Calculations on trigonal ordered In0.25Ga0.75S (P3m1, trigonal) with SevenNet-0+D3(BJ) (machine-learned potential) yield a c44 of 6.49 GPa and a Poisson's ratio (Voigt–Reuss–Hill average) of 0.301.
Calculations on InGaS3 (R3c) with SevenNet-l3i5+D3(BJ) (machine-learned potential) yield a c44 of 6.30 GPa, a Poisson's ratio (Voigt–Reuss–Hill average) of 0.413, a longitudinal sound speed in the polycrystalline material of 4.354 km s⁻¹, an aggregate shear-wave velocity VS of 1.676 km s⁻¹ and a Debye temperature ΘD from the average sound velocity of 207.4 K.
Calculations on tetragonal BaBi2Pd2 (P4/mmm, tetragonal) with PET-OMat-S (machine-learned potential) yield a c44 of 17.43 GPa, a Poisson's ratio (Voigt–Reuss–Hill average) of 0.354, a longitudinal sound speed in the polycrystalline material of 2.750 km s⁻¹, an aggregate shear-wave velocity VS of 1.309 km s⁻¹ and a Debye temperature ΘD from the average sound velocity of 144.3 K.
Calculations on trigonal Mo3N6TaW2 (P3m1, trigonal) with PET-OMAD-S (machine-learned potential) yield a c44 of 42.87 GPa.
Calculations on HfZr2Si3C6 (P31m) with MACE-MPA-0 (machine-learned potential) yield a c44 of 27.96 GPa, a Poisson's ratio (Voigt–Reuss–Hill average) of 0.386, a longitudinal sound speed in the polycrystalline material of 6.320 km s⁻¹, an aggregate shear-wave velocity VS of 2.720 km s⁻¹ and a Debye temperature ΘD from the average sound velocity of 386.1 K.
In experiments on NiO (R-3m), the ordered moment is 2 μB (rhombohedral, for Ni, neutron diffraction), the Poisson's ratio is 0.278 (trigonal, single crystal, 296 K, Hill average from single-crystal constants, ultrasonic pulse), the longitudinal speed of sound is 6.58 km/s (trigonal, single crystal, 296 K, Hill average from single-crystal constants, ultrasonic pulse), the transverse speed of sound is 3.651 km/s (trigonal, single crystal, 296 K, Hill average from single-crystal constants, ultrasonic pulse) and the Debye temperature is 579.2 K (trigonal, single crystal, 296 K, from elastic constants, ultrasonic pulse). With PBEsol, we obtain for NiO (R-3m) a c44 of 103.7 GPa, a maximum spin magnetic moment on a single atom of 1.263 Bohr magnetons, a Poisson's ratio (Voigt–Reuss–Hill average) of 0.345, a longitudinal sound speed in the polycrystalline material of 6.785 km s⁻¹, an aggregate shear-wave velocity VS of 3.297 km s⁻¹ and a Debye temperature ΘD from the average sound velocity of 535.4 K.
With PET-OMat-S (machine-learned potential), we obtain for trigonal CrN4NbW2 (P3m1, trigonal) a c44 of 151.3 GPa, a Poisson's ratio (Voigt–Reuss–Hill average) of 0.260, a longitudinal sound speed in the polycrystalline material of 6.778 km s⁻¹, an aggregate shear-wave velocity VS of 3.861 km s⁻¹ and a Debye temperature ΘD from the average sound velocity of 591.3 K.
Calculations on tetragonal ordered CdTe0.5S0.5 (P4/mmm, tetragonal) with PET-OMat-S (machine-learned potential) yield a c44 of 21.55 GPa, a Poisson's ratio (Voigt–Reuss–Hill average) of 0.292, a longitudinal sound speed in the polycrystalline material of 3.713 km s⁻¹, an aggregate shear-wave velocity VS of 2.011 km s⁻¹ and a Debye temperature ΘD from the average sound velocity of 228.1 K.
Calculations on tetragonal B2CrTi2 (P4/mbm, tetragonal) with PET-OMat-S (machine-learned potential) yield a c44 of 182.6 GPa, a Poisson's ratio (Voigt–Reuss–Hill average) of 0.195, a longitudinal sound speed in the polycrystalline material of 9.107 km s⁻¹, an aggregate shear-wave velocity VS of 5.607 km s⁻¹ and a Debye temperature ΘD from the average sound velocity of 835.4 K.
In experiments on HfN (Fm-3m), the C44 is 150 GPa (rock salt), the Poisson's ratio is 0.25 (cubic) and the Debye temperature is 421 K (B1, calorimetric, computed per mole of metal atoms only, low-temperature specific heat). Calculations on rock-salt hafnium nitride with BLYP yield a c44 of 108.8 GPa, a Poisson's ratio (Voigt–Reuss–Hill average) of 0.264, a longitudinal sound speed in the polycrystalline material of 5.734 km s⁻¹, an aggregate shear-wave velocity VS of 3.247 km s⁻¹ and a Debye temperature ΘD from the average sound velocity of 468.3 K.
With PET-OMat-S (machine-learned potential), we obtain for tetragonal CoNiPdPt (P4mm, tetragonal) a c44 of 106.4 GPa, a Poisson's ratio (Voigt–Reuss–Hill average) of 0.289, a longitudinal sound speed in the polycrystalline material of 4.641 km s⁻¹, an aggregate shear-wave velocity VS of 2.527 km s⁻¹ and a Debye temperature ΘD from the average sound velocity of 354.2 K.
In experiments on BaSi2 (Pnma), the longitudinal speed of sound is 4.1 km/s (measured sound velocity) and the Debye temperature is 260 K. Calculations on hexagonal BaSi2 (barium disilicide) (P6/mmm, hexagonal) with PET-OMAD-S (machine-learned potential) yield a c44 of 42.80 GPa, a Poisson's ratio (Voigt–Reuss–Hill average) of 0.351, a longitudinal sound speed in the polycrystalline material of 4.042 km s⁻¹, an aggregate shear-wave velocity VS of 1.936 km s⁻¹ and a Debye temperature ΘD from the average sound velocity of 223.4 K.
With MACE-MPA-0 (machine-learned potential), we obtain for TiTaN2 (R-3m) a c44 of 157.7 GPa, a Poisson's ratio (Voigt–Reuss–Hill average) of 0.334, a longitudinal sound speed in the polycrystalline material of 6.188 km s⁻¹, an aggregate shear-wave velocity VS of 3.091 km s⁻¹ and a Debye temperature ΘD from the average sound velocity of 477.7 K.
With MACE-MPA-0+D3(BJ) (machine-learned potential), we obtain for Ga4P2AsSb (P-42m) (on the lattice of In4P2AsSb) a c44 of 34.97 GPa, a Poisson's ratio (Voigt–Reuss–Hill average) of 0.025, a longitudinal sound speed in the polycrystalline material of 3.830 km s⁻¹, an aggregate shear-wave velocity VS of 2.674 km s⁻¹ and a Debye temperature ΘD from the average sound velocity of 282.7 K.
With PET-OMat-S (machine-learned potential), we obtain for trigonal Cd3Co2MgO6 (P31m, trigonal) (remark: not the ground state) a c44 of 23.22 GPa, a Poisson's ratio (Voigt–Reuss–Hill average) of 0.381, a longitudinal sound speed in the polycrystalline material of 5.034 km s⁻¹, an aggregate shear-wave velocity VS of 2.204 km s⁻¹ and a Debye temperature ΘD from the average sound velocity of 303.4 K.
Calculations on rhombohedral ZnGeN2 (zinc germanium nitride) (R3m, rhombohedral) with MACE-MPA-0 (machine-learned potential) yield a c44 of 63.14 GPa.
With LDA, we obtain for Sn3P4 (P63/m) a c44 of 13.40 GPa.
Calculations on trigonal AsMgPZn2 (P3m1, trigonal) with PBEsol yield a c44 of 27.72 GPa.
Calculations on hexagonal AlGaIn2Se6 (P-6m2, hexagonal) with PBEsol (remark: doubtful) yield a c44 of 29.48 GPa, a Poisson's ratio (Voigt–Reuss–Hill average) of 0.364, a longitudinal sound speed in the polycrystalline material of 4.072 km s⁻¹, an aggregate shear-wave velocity VS of 1.883 km s⁻¹ and a Debye temperature ΘD from the average sound velocity of 217.9 K.
Calculations on hexagonal MoSeTe (P-6m2, hexagonal) with PET-MAD-S 1.6+D3(BJ) (machine-learned potential) yield a c44 of 13.39 GPa and a Poisson's ratio (Voigt–Reuss–Hill average) of 0.191.
With PET-OMAD-S (machine-learned potential), we obtain for rhombohedral ordered RuSn0.25Si0.75 (R3, rhombohedral) a c44 of 87.79 GPa, a Poisson's ratio (Voigt–Reuss–Hill average) of 0.305, a longitudinal sound speed in the polycrystalline material of 5.840 km s⁻¹, an aggregate shear-wave velocity VS of 3.094 km s⁻¹ and a Debye temperature ΘD from the average sound velocity of 427.8 K.
Calculations on tetragonal F2PbS2Zr (P4mm, tetragonal) with SevenNet-0 (machine-learned potential) yield a c44 of 3.81 GPa.
Calculations on trigonal HgPbSeTe (P3m1, trigonal) with PET-OMat-S (machine-learned potential) yield a c44 of 1.55 GPa, a Poisson's ratio (Voigt–Reuss–Hill average) of 0.451, a longitudinal sound speed in the polycrystalline material of 2.288 km s⁻¹, an aggregate shear-wave velocity VS of 0.682 km s⁻¹ and a Debye temperature ΘD from the average sound velocity of 68.07 K.
With PBEsol, we obtain for TiSnSi8C10 (R3m) a c44 of 65.77 GPa.